MoSSe (P3m1) by rev-vdW-DF2 -> cell volume per atom 18.9 Å³/atom
ordered Hf0.75Zr0.25O2 (#65) by SevenNet-l3i5 (machine-learned potential) -> cell volume per atom 11.0 Å³/atom
TaVO5 (P21/m), at 1.5 GPa by PET-OMat-S (machine-learned potential) -> cell volume per atom 13.2 Å³/atom; vs observed: TaVO5 (Pnma) at ambient pressure: volume = 16.19 Å³/atom (diffraction)
epsilon1-Cu3Ge by PBEsol -> cell volume per atom 12.3 Å³/atom
BiCa4As (#107) by PET-OMAD-S (machine-learned potential) -> cell volume per atom 29.2 Å³/atom
ordered Si0.5Ge0.5 (#194) by SevenNet-0 (machine-learned potential) (remark: doubtful: it relaxed to a cell whose proportions differ from the given one's by over 8%) -> cell volume per atom 17.9 Å³/atom
ordered HgSe0.5Te0.5 (#115) by WC -> cell volume per atom 31.8 Å³/atom
Sn4Cu (#68), uniaxial strain ∥ [010]: -1% by CHGNet 0.3.0 (machine-learned potential) -> cell volume per atom 24.7 Å³/atom
GaInSSe (#8) by LDA -> cell volume per atom 22.4 Å³/atom
spinel V2LiO4, Fd-3m input geometry by MACE-MPA-0 (machine-learned potential) -> cell volume per atom 11.0 Å³/atom; vs observed: volume = 10.00 Å³/atom (295 K, diffraction)
LiCoGa2 (Fm-3m) by LDA -> cell volume per atom 11.7 Å³/atom
HfO2 (#164) by PBE+D3(BJ) -> cell volume per atom 13.9 Å³/atom; vs observed: HfO2 (P21/c): volume = 11.53 Å³/atom (diffraction)